First-principles data

Compound	Space group	experiment	Theory	Formation energy per atom [eV/atom]
SrZn3(CO3)4	R32	-	DFT (r2SCAN)	-1.77
Zr$_{5}$Te$_{6}$	P-3m1, no. 164	-	r2SCAN+rVV10	-1.06
barite-type barium selenate	-	formation enthalpy -1150 kJ/mol	DFT (r2SCAN)	-1.88
MgCdTe2	Pm	-	r2SCAN+rVV10	-0.70
SnSr$_{4}$Te$_{5}$	I4/mmm, no. 139	-	r2SCAN+rVV10	-1.67
BeSO$_{4}$ (beryllium sulfate)	I-4, no. 82	formation enthalpy -1205.2 kJ/mol (298 K)	DFT (r2SCAN)	-1.98
ordered Hg$_{0.25}$Cd$_{0.75}$S	Pmn2$_{1}$, no. 31	-	r2SCAN+rVV10	-0.64
Ba3Mg2Cu2P4	P-3m1	-	DFT (r2SCAN)	-0.99
zinc-blende manganese selenide	F-43m, no. 216	MnSe (cubic, Fm-3m): formation enthalpy -149 kJ/mol (298 K)	DFT (r2SCAN)	-0.94
Pd$_{4}$Mo	I4/m, no. 87	-	DFT (r2SCAN)	-0.08
Al$_{2}$Cs$_{2}$As$_{2}$O$_{7}$	Imm2, no. 44	-	DFT (r2SCAN)	-2.31
V$_{3}$O$_{7}$ (trivanadium heptoxide)	C2/c, no. 15	formation enthalpy -2327.9 kJ/mol (298 K)	r2SCAN+U	-2.35
NbGaF$_{6}$	R-3, no. 148	-	DFT (r2SCAN)	-2.94
NbNdNaKO$_{5}$	P4/nmm, no. 129	-	DFT (r2SCAN)	-2.90
Ca$_{7}$H$_{12}$Cl$_{2}$	P-6, no. 174	-	DFT (r2SCAN)	-0.98
SnRhAgS$_{4}$	Imma, no. 74	-	DFT (r2SCAN)	-0.54